Computed values

## Ca3Ni4B4N3 (space group I4/mmm)
DFT (r2SCAN) results
formation enthalpy: -0.88 eV atom⁻¹

## rhombohedral Li2Sm2Zn15 (space group #166)
DFT (r2SCAN) results
formation enthalpy: -0.31 eV atom⁻¹

## GeSb3Se6 (space group R3)
DFT (r2SCAN) results
formation enthalpy: -0.19 eV atom⁻¹

## Heusler CuAuZn2
DFT (PBEsol) results
formation enthalpy: -0.16 eV atom⁻¹

## KCuZrS3 (space group Cmcm)
r2SCAN+rVV10 results
formation enthalpy: -1.51 eV atom⁻¹

## rhombohedral Pt2Te3 (space group #166)
DFT (r2SCAN) results
formation enthalpy: -0.42 eV atom⁻¹

## tetragonal Ti3Ni4Sb4 (space group #121)
DFT (r2SCAN) results
formation enthalpy: -0.63 eV atom⁻¹

## cubic IrCuBe2 (space group #225)
DFT (r2SCAN) results
formation enthalpy: -0.41 eV atom⁻¹

## 2H-GdI2
r2SCAN+rVV10 results
formation enthalpy: -1.53 eV atom⁻¹

## orthorhombic KMgCl3
DFT (r2SCAN) results
formation enthalpy: -2.21 eV atom⁻¹

## cubic YHf3Ir2 (space group #227)
DFT (r2SCAN) results
formation enthalpy: -0.64 eV atom⁻¹

## tetragonal Ta2ZnGa2Al3 (space group #115)
DFT (r2SCAN) results
formation enthalpy: -0.26 eV atom⁻¹

## double perovskite Sr2CdWO6 (space group #14)
DFT (r2SCAN) results
formation enthalpy: -2.63 eV atom⁻¹

## V8C6Br (space group Immm), no spin
DFT (r2SCAN) results
formation enthalpy: -0.29 eV atom⁻¹

## HfIr3 (space group Pm-3m)
DFT (r2SCAN) results
formation enthalpy: -0.87 eV atom⁻¹

## monoclinic Ba2Pt2In (space group #15)
DFT (r2SCAN) results
formation enthalpy: -0.85 eV atom⁻¹

## beta-Ca3N2
DFT (r2SCAN) results
formation enthalpy: -0.94 eV atom⁻¹
experiment: Ca3N2 (Ia-3): formation enthalpy = -439 kJ/mol, or -0.911 eV per atom (by oxide melt drop solution calorimetry)

## MnCdSb (space group P4/nmm)
DFT (r2SCAN) results
formation enthalpy: -0.12 eV atom⁻¹

## orthorhombic KPd5Sb3 (space group #63)
DFT (r2SCAN) results
formation enthalpy: -0.51 eV atom⁻¹

## triclinic KGaH4P4O14 (space group #2)
r2SCAN+rVV10 results
formation enthalpy: -2.09 eV atom⁻¹

## cubic Rb3BiSe3 (space group #198)
r2SCAN+rVV10 results
formation enthalpy: -1.12 eV atom⁻¹

## Pd32Be (space group Pm-3m), no spin
DFT (r2SCAN) results
formation enthalpy: -0.01 eV atom⁻¹

## cubic SrNb2O6 (space group #225)
r2SCAN+rVV10 results
formation enthalpy: -3.09 eV atom⁻¹

## hexagonal TbNi3Cu2 (space group #191)
DFT (r2SCAN) results
formation enthalpy: -0.27 eV atom⁻¹

## Sc6CoCu5 (space group Immm)
r2SCAN+rVV10 results
formation enthalpy: -0.26 eV atom⁻¹

## tetragonal Ga2SiSe (space group #122)
r2SCAN+rVV10 results
formation enthalpy: -0.29 eV atom⁻¹

## tetragonal LiSc(SeO4)2 (space group #82)
DFT (r2SCAN) results
formation enthalpy: -1.54 eV atom⁻¹

## α-Cs2MoO4 (space group #62)
hybrid DFT (HSE06) results
formation enthalpy: -2.12 eV atom⁻¹
experiment: formation enthalpy = -1515 kJ/mol (powder, 298.15 K, solution calorimetry in CsOH solution)

## tetragonal Th2MgGe2 (space group #127)
DFT (r2SCAN) results
formation enthalpy: -0.67 eV atom⁻¹

## monoclinic Ti2FeRu4RhB2 (space group #10)
DFT (r2SCAN) results
formation enthalpy: -0.58 eV atom⁻¹

## trigonal Ga2CrTe4 (space group #164)
r2SCAN+rVV10 results
formation enthalpy: -0.38 eV atom⁻¹

## monoclinic Ba(SCN)2 (space group #15)
hybrid DFT (HSE06) results
formation enthalpy: -0.50 eV atom⁻¹